crystal	symmetry	case	functional	remark	result	experiment
aluminum nitride	No. 225	(001)-plane biaxial strain: +1%, cell clamped out of plane	WC	-	energy relative to the unstrained cell 2.705 meV/atom; mean in-plane stress, positive in tension 5.845 GPa	-
NiSn	No. 194	-	hybrid DFT (HSE06)	-	volume 16.9 Å³ per atom	volume 18.18 Å³/atom (diffraction)
YScN₂	No. 59	(001) in-plane biaxial strain of +1.5%	DFT-PBEsol	without LO-TO splitting	top optical phonon 568 cm⁻¹	-
Hf₃Mo₂WN₆	No. 155	-	DFT (r2SCAN)	-	density 10.93 g/cm³; mean distance to the nearest neighbour 2.076 Å; lattice constant a 6.284 Å; lattice constant c 13.26 Å; mean distance from W to its 5 nearest neighbours 2.083 Å; mean distance from Mo to its 5 nearest neighbours 2.171 Å	-
RbKInF5	Pmmm	-	DFT-PBEsol	-	mean electron mass 0.64 electron masses	-
chalcopyrite BeGeN₂	-	-	DFT (LDA)	-	volume 9.1 Å³ per atom	-
W3Zn2CdAl6	Fmmm	-	PET-OMat-S (machine-learned potential)	-	bulk modulus 142 GPa	-
Zr₃Pb	No. 63	-	SevenNet-0 (machine-learned potential)	doubtful	bulk modulus 102 GPa	-
KLi₂PS₄	No. 121	-	DFT-PBEsol	-	lowest optical phonon at the zone centre (negative if imaginary) 80.34 cm⁻¹; mean electronic relative permittivity 4.283; long-wavelength refractive index (mean over directions) 2.070; birefringence (extraordinary less ordinary index) 0.002	-
Pb₄SnTe₅	No. 166	-	DD-RSH-CAM	-	theoretical smallest direct gap 0.749 eV	Pb0.8Sn0.2Te (alloy, Fm-3m): band gap 0.21 eV (300 K, p-type, electrolyte contact, near-surface region, capacitance-voltage extrapolation)
Al₂GeTe	No. 122	-	DFT-PBEsol	doubtful	mean electron mass 0.32 electron masses	-
NbWGe₂Si₂	No. 99	-	DFT-PBEsol	-	resistivity at 300 K 17.2 μΩ cm	-